First-principles data

With AM05, we obtain for Bi2O2Se (I4/mmm) an atomic volume of 18.3 Å³/atom. In experiments on it, the volume is 18.49 Å³/atom (diffraction).
With DFT (r2SCAN), we obtain for InPdPtSc (F4̄3m) (-3.6% biaxial (111) strain at constant perpendicular cell length) (remark: without LO-TO splitting) a highest optical phonon frequency at Γ of 256 cm⁻¹.